{"formula": "elpasolite F6K2NaY", "xc": "r2SCAN", "mean atomic volume [Å³ per atom]": 16.6}
{"formula": "AlSiO3", "sg": "P-31m", "xc": "r2SCAN+rVV10", "mean atomic volume [Å³ per atom]": 10.7}
{"formula": "B2C3Ni2Th3", "sg": "No. 139", "xc": "r2SCAN", "mean atomic volume [Å³ per atom]": 14.4}
{"formula": "RhZn7", "sg": "No. 225", "xc": "r2SCAN", "mean atomic volume [Å³ per atom]": 13.7}
{"formula": "Fe2Ge", "sg": "No. 164", "xc": "r2SCAN", "mean atomic volume [Å³ per atom]": 12.3}
{"formula": "AlCo2O4", "sg": "No. 74", "xc": "r2SCAN", "mean atomic volume [Å³ per atom]": 9.4}
{"formula": "O8SnTi3", "sg": "No. 65", "xc": "r2SCAN", "mean atomic volume [Å³ per atom]": 10.8}
{"formula": "Ba2O3Zn", "sg": "No. 15", "xc": "r2SCAN", "mean atomic volume [Å³ per atom]": 17.4, "observed": "volume 17.36 Å³/atom (diffraction)"}
{"formula": "MnRh3", "sg": "Pm-3m", "xc": "revTPSS", "mean atomic volume [Å³ per atom]": 13.3}
{"formula": "AgInS4Sn", "sg": "No. 74", "xc": "r2SCAN", "mean atomic volume [Å³ per atom]": 22.6}
{"formula": "PtY2Zn", "sg": "No. 11", "xc": "r2SCAN", "mean atomic volume [Å³ per atom]": 22.6}
{"formula": "AsISe", "sg": "No. 14", "xc": "r2SCAN+rVV10", "mean atomic volume [Å³ per atom]": 30.0, "observed": "volume 30.09 Å³/atom (diffraction)"}
{"formula": "perovskite GaHoO3", "xc": "r2SCAN", "mean atomic volume [Å³ per atom]": 10.8}
{"formula": "Mg2FeO4", "sg": "Cmmm", "xc": "r2SCAN+U", "mean atomic volume [Å³ per atom]": 10.2}
{"formula": "rock salt GaP", "xc": "r2SCAN", "mean atomic volume [Å³ per atom]": 16.8, "observed": "GaP (F-43m): volume 20.24 Å³/atom (diffraction)"}
{"formula": "CaNaP", "sg": "No. 216", "xc": "r2SCAN", "mean atomic volume [Å³ per atom]": 25.7}
{"formula": "AlCo5", "sg": "No. 189", "xc": "r2SCAN", "mean atomic volume [Å³ per atom]": 11.1}
{"formula": "MnNa2O3", "sg": "No. 12", "xc": "HSE06", "mean atomic volume [Å³ per atom]": 10.3}
{"formula": "Nb5Se2", "sg": "No. 139", "xc": "optB86b-vdW", "mean atomic volume [Å³ per atom]": 18.8}
{"formula": "BrI2Si", "sg": "No. 12", "xc": "r2SCAN+rVV10", "mean atomic volume [Å³ per atom]": 39.1}
{"formula": "Hf5Ge3", "sg": "P63/mcm", "xc": "r2SCAN", "mean atomic volume [Å³ per atom]": 18.9}
{"formula": "FInLi2O2", "sg": "No. 59", "case": "spin polarisation off", "xc": "r2SCAN", "mean atomic volume [Å³ per atom]": 10.2}
{"formula": "Ca2F2O2", "sg": "No. 64", "xc": "r2SCAN", "mean atomic volume [Å³ per atom]": 12.4}
{"formula": "Ti7W6O30", "sg": "P3", "xc": "r2SCAN", "mean atomic volume [Å³ per atom]": 12.3}
{"formula": "Al3C4Y5", "sg": "No. 12", "xc": "r2SCAN", "mean atomic volume [Å³ per atom]": 18.4}
{"formula": "Ca2NiIrO6", "sg": "P21/c", "xc": "r2SCAN", "mean atomic volume [Å³ per atom]": 11.2}
{"formula": "chalcopyrite CdSb2Sn", "xc": "r2SCAN+rVV10", "mean atomic volume [Å³ per atom]": 34.4}
{"formula": "CoFe3Ga", "sg": "No. 166", "xc": "r2SCAN", "mean atomic volume [Å³ per atom]": 11.8}
{"formula": "O12Y4Zr3", "sg": "No. 1", "case": "spin polarisation off", "xc": "r2SCAN", "mean atomic volume [Å³ per atom]": 13.1}
{"formula": "Al3Mn4", "sg": "No. 12", "xc": "r2SCAN", "mean atomic volume [Å³ per atom]": 14.4}
{"formula": "B2CaRh3", "sg": "No. 191", "xc": "r2SCAN", "mean atomic volume [Å³ per atom]": 13.0, "observed": "volume 12.98 Å³/atom (diffraction)"}
{"formula": "C4TaZr3", "sg": "No. 221", "xc": "r2SCAN", "mean atomic volume [Å³ per atom]": 12.5}